{"compound": "NaSnP", "space_group": "#160", "method": "r²SCAN+rVV10", "calculated density [g/cm³]": 3.73, "E_compound − E_competing phases [meV per atom]": 26, "cohesive energy per atom [eV/atom]": 3.08}
{"compound": "Bi₂Ge₃O₉", "space_group": "#176", "system": "F on the O site (F_O)", "method": "the study of a defect in HSE06 (with r²SCAN's lattice and size correction)", "impurity donor depth below the bottom of the conduction band with the HSE06 hybrid functional [eV]": 1.53, "HSE06 acceptor ionisation energy of the defect, measured from the top of the valence band [eV]": 3.11, "HSE06 trap depth of the deepest defect level, relative to the nearest band edge [eV]": 1.53}
{"compound": "Cu15IrB16Se16S16", "space_group": "P1", "method": "r²SCANh", "bandgap calculated with spin–orbit coupling (SOC) [eV]": 1.30, "calculated density [g/cm³]": 5.21, "E_compound − E_competing phases [meV per atom]": 59}
{"compound": "MnInO₄F₂", "space_group": "#67", "method": "r²SCAN+rVV10", "calculated density [g/cm³]": 2.73, "E_compound − E_competing phases [meV per atom]": 264, "cohesive energy per atom [eV/atom]": 4.10}
{"compound": "CrTi₄TaO₁₂", "space_group": "#65", "method": "hybrid DFT (HSE06)", "maximum atomic magnetic moment μ_max [μB]": 2.45, "μ_0M_s [T]": 0.00, "ferromagnetic stabilization energy relative to the lowest competing magnetic order [meV per magnetic atom]": -2}
{"compound": "BiSc2SbO6", "space_group": "R3", "system": "(11-23) surface", "method": "DFT (r2SCAN)", "E_surf [J/m²]": 0.9}
{"compound": "B₆AsP₅", "space_group": "#156", "system": "H interstitial (Hᵢ)", "method": "r²SCAN, against HSE06's band edges", "EC − ED [eV]": 1.08, "acceptor charge transition level referenced to the VBM [eV]": 0.59, "depth of the deepest CTL from the closest band edge [eV]": 0.59, "H⁺ interstitial formation energy at the valence band edge [eV]": 2.84}
{"compound": "wadsleyite (dimagnesium silicate)", "observed": "volume 9.61 Å³/atom (diffraction)", "method": "hybrid DFT (HSE06)", "volume per atom [Å^3/atom]": 10}
{"compound": "TlV₈Se₁₄S₂", "space_group": "#10", "method": "DFT (r2SCAN)", "heat of formation [eV/atom]": -0.9}
{"compound": "α-germanium(II) selenide", "observed": "volume 22.57 Å³/atom (diffraction)", "method": "HSE06+D3", "volume per atom [Å^3/atom]": 23}
{"compound": "Ti₂TaPbC₂", "space_group": "#194", "method": "DFT (r2SCAN)", "heat of formation [eV/atom]": -0.7}
{"compound": "MgPt₂Te₂", "space_group": "#166", "method": "DFT (r2SCAN)", "shear modulus [GPa]": 35, "elastic modulus [GPa]": 93}